formula  symmetry  system  theory  calculated smallest direct gap [eV]  experiment
Ga4PAs3  Pc  +2% biaxial strain in the (010) plane  GGA-PBEsol  0.355  Ga4PAs3 (alloy, F-43m): band gap 1.72 eV (film, photoluminescence)
SnSSe  -  free-standing 2D crystal  HSE06  2.191  -